DFT results

compound  symmetry  system  measured  method  result
In2GaAsSb2  Imm2  -  -  r2SCAN  lowest optical phonon at the zone centre (negative if imaginary) 42.90 cm⁻¹
trigonal La2YLuO6  P3m1  -  -  PBEsol  lattice constant a 3.755 Å; lattice constant c 11.76 Å; density 7.373 g/cm³; mean distance to the nearest neighbour 2.281 Å
cubic indium  Pm-3m  -  In (tetragonal, I4/mmm): density 7.29 g/cm³ (calculated from X-ray cell)  PBE  density 6.537 g/cm³; mean distance to the nearest neighbour 3.078 Å; lattice constant a 3.078 Å; mean distance from the In site to its 6 nearest neighbours 3.078 Å
tetragonal Na2WF4Cl2  P4/mmm  -  -  PBE  density 3.143 g/cm³; mean distance to the nearest neighbour 2.289 Å; lattice constant a 4.271 Å; lattice constant c 10.91 Å; mean distance from the Na site to its 8 nearest neighbours 3.068 Å
cubic Zr3VC4  Pm-3m  -2% equibiaxial strain in (110)  -  PBE  calculated band gap 0.00 eV
tetragonal Al2Cu  P4/mmm  -  Al2Cu (I4/mcm): shear modulus 41.4 GPa (4.2 K, ultrasonic pulse-echo); Al2Cu (theta phase, I4/mcm): Young's modulus 109.9 GPa (4.2 K, pulse-echo-overlap ultrasound)  PBEsol  density of states within about 0.2 eV of the Fermi level 0.294 states/eV per atom; shear modulus (Hill average) 55.50 GPa; Young's modulus (Hill average) 140.1 GPa; elastic constant C11 200.6 GPa; elastic constant C12 20.35 GPa; elastic constant C13 70.30 GPa
orthorhombic GeSi4C4Sn  Imm2  -  -  MACE-MPA-0 (machine-learned potential)  bulk modulus 149 GPa
orthorhombic CoVCrO4  Imma  -  -  PBE+U  magnetic moment 0.29 μB/atom